Computed values

At the PBE+D3(BJ) level, Ga(Sn) (next to 3 S and 3 Te) in Sn2S2SeTe in P3m1 (ε_biaxial = +1%, strain plane (0001) in the ordered-cell basis, Ga doping level 25%) shows a doped-site bond distance d_avg, averaged over the 6 nearest neighbours of 2.919 angstrom and a lattice volume change on a per-atom basis of 2.080 %.
According to DFT-PBEsol, LaCe2Ir9 in R3m (remark: doubtful: the average over energy may be far from the value at the Fermi level itself, and can even change the other way) has a density of electronic states g(E) within roughly 0.4 eV on either side of the Fermi level of 1.329 states/eV per atom.
According to r2SCAN+SOC, the (111) surface of Pd in Fm-3m (4.5 Å film) (remark: doubtful: it includes the strain energy of another functional's geometry) has an E_surf of 1.54 J/m². In experiments on Pd (fcc, Fm-3m), the mean surface energy is 2.1 J/m².
At the DFT-PBE level, the (110) facet of calcium metavanadate (CaV2O6) in C2/m (10.3 Å slab) shows a calculated Eg of 2.56 eV.
At the rigid-ion Morse (force field) level, Ba4ZrTiSn2O12 in I4/mmm shows a bulk modulus B of 161 GPa.
At the DFT-PBEsol level, the (100) facet of Mg5S3Te2 in I-4m2 (6.4 Å slab) shows an E_surf of 0.56 J/m².
At the DFT-PBE level, the (11-20) facet of zinc tin nitride (ZnSnN2) in P-6m2 (3.7 Å slab) shows a work function Φ of 4.50 eV. In the lab, ZnSnN2 (Pna21) shows a work function of 4.04 eV (film, (001) face, UPS).
At the DFT-HSE06 level, Cs2MnH5F in I4mm shows a net magnetic moment μ of 0.33 μB/atom.
At the PET-OMat-S (machine-learned potential) level, Ge(C) (q = 0) in Sn3CGe2 in P3m1 (24-atom host supercell, chemical potentials taken from the elemental phases) shows a ΔEf of -2.70 eV.
At the DFT-r2SCAN level, the (111) facet of bcc niobium (5.6 Å slab) shows a density of electronic states g(E) within roughly 0.2 eV on either side of the Fermi level of 0.767 states/eV per atom.
According to DFT-r2SCAN, Cd4ZnTe5 in R3m has an effective mass of electrons of 0.10 m_e.
At the DFT (LDA) level, the (11-20) surface of LaY in P-6m2 (10.7 Å film) shows an E_surf of 1.03 J/m².
At the DFT (LDA) level, alpha-platinum dioxide in P-3m1 shows a calculated direct band gap of 1.968 eV.
According to HSE06@PBE, the (100) facet of HfZrS4 in I-4m2 (7.6 Å slab) has an E_vac − E_CBM of 4.45 eV.
According to DFT-r2SCAN, F(O) (next to 2 Ti) in Ba2TiNbO6 in Cmmm (1 of 18 replaced) has a density of electronic states g(E) within roughly 0.4 eV on either side of the Fermi level of 0.259 states/eV per atom.
According to DFT-PBE, the (10-10) facet of Zr3CN2 in P-3m1 (11.4 Å slab) has a work function Φ of 3.55 eV.
At the DFT-PBE level, MgZnSiGeO6 in R3 shows a volume per atom of 9.7 Å^3/atom.
At the DFT-r2SCAN level, WTiO4 in I-4m2 shows a density of electronic states g(E) within roughly 0.2 eV on either side of the Fermi level of 0.277 states/eV per atom.
According to DFT-PBEsol, a neutral O vacancy (site 3 of 4) in SnSiO4 in Pc (24-atom cell, from the pure elements) has a ΔEf of 3.41 eV.
At the DFT-PBEsol level, Al2AsSb in P3m1 shows a formation energy from the elements of -0.23 eV atom⁻¹.
At the DFT-PBE level, Ba3B6Ge2O16 in P-1 (remark: doubtful: it includes the strain energy of another functional's geometry) shows a formation energy from the elements of -2.47 eV atom⁻¹.
According to DFT-PBE, the (111) facet of iron (Fe) in Fm-3m (3.9 Å slab) (remark: doubtful) has an E_surf of 2.53 J/m². Experiment gives Fe (Im-3m) a mean surface energy of 2.1 J/m² (generally measured just below the melting point).
According to DFT (LDA), a sheet of Bi3Se4 in R-3m (thickness 1 layer) has a density of electronic states g(E) within roughly 0.2 eV on either side of the Fermi level of 0.345 states/eV per atom.
According to DFT-PBE, C substituting for N (next to 3 Si) in Ge3Si3N8 in P-6 (12.5% C) has an a of 8.038 angstrom, a lattice constant c of 2.992 angstrom, a doped-site bond distance d_avg, averaged over the 3 nearest neighbours of 1.855 angstrom and a lattice volume change on a per-atom basis of 2.897 %.
According to revTPSS, a vanadium substitutional on titanium in Sr2PbTiO6 in P4mm (1 of 4 replaced) (remark: doubtful: it includes the strain energy of another functional's geometry) has a substitution energy E_sub of 2.06 eV.
According to DFT-PBE, Pd5Cu2 in C2/m has a volume per atom of 14.5 Å^3/atom.
According to MACE-MPA-0 (machine-learned potential), the (11-20) surface of geikielite (MgTiO3) in R-3 (5.1 Å film) has an E_surf of 1.11 J/m².
According to DFT-PBE, V4SnGe3H4 in P-6m2 has a density of electronic states g(E) within roughly 0.4 eV on either side of the Fermi level of 0.527 states/eV per atom and an alloy formation enthalpy from the P-6m2 parent compounds VSnH and VGeH of 23.59 meV atom⁻¹.
According to AM05, the (100) facet of θ-Al2Cu (5.9 Å slab) has a work function Φ of 4.35 eV.
At the DFT-PBEsol level, Cd3ZnTe4 in Cm shows a minimum interatomic distance of 2.646 angstrom.
At the DFT-r2SCAN level, Zr2Ir in I4/mcm shows an a of 6.504 angstrom and a lattice constant c of 5.787 angstrom. Experiment gives it a = 6.51, c = 5.62 Å (C16).
According to DFT-r2SCAN, the (110) surface of In in Im-3m (13.4 Å film) has a calculated Eg of 0.00 eV. In experiments on bulk In (I4/mmm), the band gap is 0 eV (a metal, no gap).